Simulation summary

| Formula | Case | Method | Refractive index | Birefringence | experimental value |
|---|---|---|---|---|---|
| beta-PbF2 | based on the r2SCAN crystal structure | r2SCAN with spin-orbit coupling, by independent particles and with the shift to HSE06's gap, at long wavelengths | 1.83 | 0.000 | refractive index = 1.7722 (at 550 nm, 293 K) |